DFT results

crystal; symmetry; method; remark; formation energy per atom [eV atom⁻¹]; measured
MoTe2; P21/m; rev-vdW-DF2; doubtful: it includes the strain energy of another functional's geometry; -0.23; formation enthalpy -84 kJ/mol, or -0.2902 eV/atom (powder, 298.15 K, quoted from O'Hare and Hope)